DFT results

EuZnSiSe4 in Ama2, +0.5% biaxial strain in the (010) plane by DFT-LDA => lattice parameter a 10.48 Å, cell length b 6.088 Å, lattice constant c 10.43 Å, ρ 5.601 g/cm³, average nearest-neighbor distance ⟨dNN⟩ 2.422 Å, shortest Si–neighbor distance in the first coordination shell 2.291 Å
HfS4W in No. 12 by optB88-vdW => density of states within about 0.2 eV of the Fermi energy 0.507 states/eV per atom
α-Ti in No. 194, -1% (0001) biaxial strain by GFN1-xTB (tight binding) => lowest q = 0 optical phonon frequency ν_opt (minus sign if imaginary) 150.6 cm-1
rhombohedral Bi in R-3m, at 1.5 GPa by SevenNet-l3i5 (machine-learned potential) (remark: without LO-TO splitting) => ω_max(Γ) 104 cm-1; vs measured: Bi (A7, R-3m) at ambient pressure: highest zone-centre phonon 2.9 THz (A1g mode, pump-probe coherent phonon)
GeMg2O6Ti in No. 146, at p = 15 GPa by DFT (PBE) => directional harmonic mean hole mass ⟨1/mh*⟩⁻¹ 1.508 m_e
w-BN, [1-100] axis strained uniaxially by +1% by r2SCAN meta-GGA => calculated E_gap 5.73 eV; vs measured: unstrained BN (phase not stated): band gap 6.0 eV (indirect)
NaLiSb2Se4 in Pmm2, +2% uniaxial strain along [001] by r2SCAN meta-GGA => calculated E_gap 0.37 eV
Ga4N3P in No. 215, -1% (111) biaxial strain by DFT (PBEsol) => lattice parameter a 4.719 Å, ρ 5.562 g/cm³, average nearest-neighbor distance ⟨dNN⟩ 2.018 Å, shortest Ga–neighbor distance in the first coordination shell 1.989 Å, longest Ga–neighbour distance in the first coordination sphere 2.211 Å, strain along the (111) plane normal 0.529 %
high-temperature clinoenstatite (MgO3Si), +3% equibiaxial strain in (001), other strain components zero by PW91 => total energy per atom referenced to zero strain 10.87 meV atom⁻¹, half-trace of the in-plane stress tensor (compression negative) 5.222 GPa
CN2Ti3 in No. 11, -3% (001) biaxial strain by DFT (PBE) => volume 9.4 Å^3/atom
ClHLi2O in No. 62 by DFT (PBEsol) => lowest q = 0 optical phonon frequency ν_opt (minus sign if imaginary) 66.79 cm-1, mean electronic dielectric constant ε∞ 2.309, direction-averaged n(0) 1.520
AuHgPb8 in No. 21, +3% (010) biaxial strain by DFT (PBE) => lattice parameter a 7.462 Å, cell length b 11.95 Å, lattice constant c 7.172 Å, ρ 10.67 g/cm³, average nearest-neighbor distance ⟨dNN⟩ 3.040 Å, shortest Hg–neighbor distance in the first coordination shell 3.159 Å
Cd4Mg2Se3Te3 in No. 156, -2.4% axial strain along [11-20] at fixed cross-section by r2SCAN meta-GGA (remark: doubtful: the differences between the cells may be largely numerical noise or rounding) => directional harmonic mean hole mass ⟨1/mh*⟩⁻¹ 0.341 m_e
Ge3Si in R3m, -1.5% biaxial strain in the (0001) plane by DFT (PBEsol) => total energy per atom referenced to zero strain 6.038 meV atom⁻¹, half-trace of the in-plane stress tensor (compression negative) -2.903 GPa
CrMoSb4 in No. 3, -2% (010) biaxial strain by PET-OMat-S (machine-learned potential) => volume 22.8 Å^3/atom
β-Cl2Mg in No. 164 by PBE+D3(BJ) => bulk modulus K 22 GPa
CsI3Pb in No. 221, fixed CsPbBr3 cell by PBE+D3(BJ) => Hill-averaged Poisson ratio 0.349
Hf2O8TiZr in No. 111, -0.75% (001) biaxial strain by PET-OMat-S (machine-learned potential) => volume 10.9 Å^3/atom
YV2CoH6 in Amm2 by DFT-LDA => volume 7.6 Å^3/atom
Cu5Fe3 in No. 99 by EAM (force field) => Hill-averaged shear modulus GH 37.58 GPa, Hill Young's modulus EH 102.8 GPa, Hill-averaged Poisson ratio 0.368
Cl3InMn in No. 160 by DFT (PBE) (remark: not the ground state; doubtful: it includes the strain energy of another functional's geometry) => E_f -1.03 eV/atom
Ga4TeSe2S in R3m, -1.2% biaxial strain in the (0001) plane by PBE+D3(BJ) => lattice parameter a 3.767 Å, lattice constant c 48.03 Å, ρ 5.034 g/cm³, average nearest-neighbor distance ⟨dNN⟩ 2.459 Å, shortest Ga–neighbor distance in the first coordination shell 2.398 Å, longest Ga–neighbour distance in the first coordination sphere 2.598 Å
C2NbTa in No. 123 by DFT (PBE) => volume 11.2 Å^3/atom
rock-salt GaN in No. 225 by MS2 => Hill-averaged Poisson ratio 0.237, aggregate compressional wave velocity VP 7.809 km s⁻¹, polycrystalline shear wave velocity 4.583 km s⁻¹, elastic-constant Debye temperature TD 719.4 K; vs measured: GaN (P63mc): Poisson's ratio 0.183 (298 K), longitudinal speed of sound 7.799 km/s (single crystal, average of measured single-crystal elastic constants), transverse speed of sound 4.44 km/s (from the single-crystal elastic constants), Debye temperature 600 K (298 K)